YScGa2O6 [P21/c] by DFT (PBEsol) -> hole mass (harmonic mean over directions) 1.141 m_e
dhcp Al [P63/mmc], +3% biaxial strain in the (0001) plane by DFT (PBE) -> density of states within about 0.2 eV of the Fermi level 0.428 states/eV per atom, mean Fermi velocity 12.68 10⁵ m/s, energy relative to the unstrained cell 12.70 meV/atom, mean in-plane stress, positive in tension 2.879 GPa
MgAl [Imma] by PBE+D4 (remark: doubtful: it includes the strain energy of another functional's geometry) -> energy relative to the R-3m order -12.68 meV/atom
WTaSSe3 [P3m1] by r2SCAN+D3(BJ) -> volume 20.7 Å³/atom
GdNiBi [F-43m] by r2SCAN meta-GGA -> volume 22.8 Å³/atom
LiMg6MnO8 [P4/mmm], +2% isotropic strain within the (100) plane by PET-OMat-S (machine-learned potential) -> energy relative to the unstrained cell 6.106 meV/atom, mean in-plane stress, positive in tension 4.789 GPa
ordered Ge0.5Si0.5O2 [Cmmm], under uniaxial strain of +2% in the [100] direction by DFT-LDA -> volume 8.5 Å³/atom
B2 NiAl [Pm-3m], +2% uniaxial strain along [111], other dimensions held by PET-OMAD-S (machine-learned potential) -> lowest optical phonon at the zone centre (negative if imaginary) 268.3 cm⁻¹
Cu2InAlO4 [C2/m], -0.5% isotropic strain within the (001) plane by r2SCAN meta-GGA -> mean electron effective mass 0.55 m_e
gamma-CuBr [F-43m] by rSCAN -> elastic constant C44 16.62 GPa, Poisson's ratio (Hill average) 0.395, longitudinal speed of sound in a polycrystal 3.502 km/s, transverse speed of sound in a polycrystal 1.458 km/s, elastic Debye temperature 173.2 K; vs lab value: C44 = 14.7 GPa, longitudinal speed of sound = 3.33 km/s (single crystal, low temperature, resonant Brillouin scattering), Debye temperature = 163 K (from elastic constants, from the elastic constants measured by Hanson et al.)
InGaAlP3 [P3m1] by DFT-LDA -> transverse speed of sound in a polycrystal 3.356 km/s, elastic Debye temperature 400.0 K
BaSnN3 [Pm-3m], at 6 GPa by DFT (PBE) -> volume 15.1 Å³/atom
In2Ga2Sb3F3 [R3] by PET-MAD-S 1.6 (machine-learned potential) (remark: without LO-TO splitting) -> highest zone-center phonon frequency 399 cm-1
Cd2Zn2S3Se [P3m1] by PET-OMAD-S (machine-learned potential) (remark: without LO-TO splitting) -> highest zone-center phonon frequency 330 cm-1
B32 lithium aluminide, at 7.5 gigapascals by PET-OMat-S (machine-learned potential) -> volume 14.1 Å³/atom
Au2Bi2PNCl2 [R3m], at 4.5 gigapascals by vdW-DF-C09 -> density of states within about 0.2 eV of the Fermi level 0.365 states/eV per atom
wurtzite zinc telluride [P63mc], +0.5% isotropic strain within the (0001) plane by Stillinger-Weber (force field) -> volume 28.5 Å³/atom; vs lab value: unstrained ZnTe (P63mc): volume = 27.59 Å³/atom (diffraction)
ordered Sn0.0625Ge0.0625Si0.875 [P-42m], under uniaxial strain of +4.5% in the [001] direction, other dimensions fixed by r2SCAN meta-GGA (remark: doubtful) -> energy relative to the unstrained cell 20.04 meV/atom
Ta2W3 [Fmmm], +2.4% isotropic strain within the (010) plane by EAM (force field) -> volume 17.0 Å³/atom
Sr2ZrNbO6 [P4/mmm], at 9 gigapascals by PET-OMat-S (machine-learned potential) -> volume 13.4 Å³/atom
zinc-blende Si0.5Ge0.5 by MACE-MPA-0 (machine-learned potential) -> shear modulus (Hill average) 42.90 GPa, Young's modulus (Hill average) 108.1 GPa, elastic constant C11 115.4 GPa, elastic constant C12 55.09 GPa, elastic constant C44 54.33 GPa
sodium monosulfide [Fm-3m], at 4 gigapascals by LDA+SOC -> volume 19.7 Å³/atom; vs lab value: Na2S (Fm-3m) at ambient pressure: volume = 23.39 Å³/atom (diffraction)
Hg6SeSTe4 [C222] by r2SCAN meta-GGA -> volume 32.9 Å³/atom
lanthanum scandium oxide [I4/mcm] by PW91 -> hole mass (harmonic mean over directions) 0.803 m_e
Y2Al5BN8 [P3m1] by DFT (PBE) -> hole mass (harmonic mean over directions) 0.917 m_e
TaMoSe2Te2 [P3m1] by optB88-vdW -> density of states within about 0.2 eV of the Fermi level 0.508 states/eV per atom
PbTiO2Se [P4mm] by SevenNet-l3i5 (machine-learned potential) -> formation energy -1.78 eV/atom
ZrHfO4 [P-4m2] by PBE0@PBE -> calculated smallest direct gap 7.113 eV
Pd2ScHg [Fm-3m] by SevenNet-l3i5 (machine-learned potential) (remark: doubtful: the cell is unstable against strain in DFT) -> elastic constant C11 112.9 GPa, elastic constant C12 129.3 GPa, elastic constant C44 39.25 GPa
cubic tungstia by DFT (PBEsol) -> shear modulus (Hill average) 130.7 GPa, Young's modulus (Hill average) 333.2 GPa, elastic constant C11 648.6 GPa, elastic constant C12 45.91 GPa, elastic constant C44 68.80 GPa
HfNbCr2Mo4 [P4/mmm], at the lattice parameters of HfNbW2Mo4 by r2SCAN meta-GGA -> mean distance to the nearest neighbour 2.765 Å, mean distance from the Cr site to its 8 nearest neighbours 2.775 Å
Y2Sc2InN5 [P1], P1 ordering, 63% unlike pairs by DFT-LDA (remark: doubtful: it includes the strain energy of another functional's geometry) -> energy relative to the C2/m order 5.398 meV/atom